First-principles data

FeKO2 (Pbca) by AM05 -> unit cell dimension a 5.604 Å, b lattice parameter 11.208 Å, c lattice constant 15.779 Å; vs observed: a = 5.6, b = 11.26, c = 15.941 Å (320 K, neutron powder diffraction, on the paper's own axes)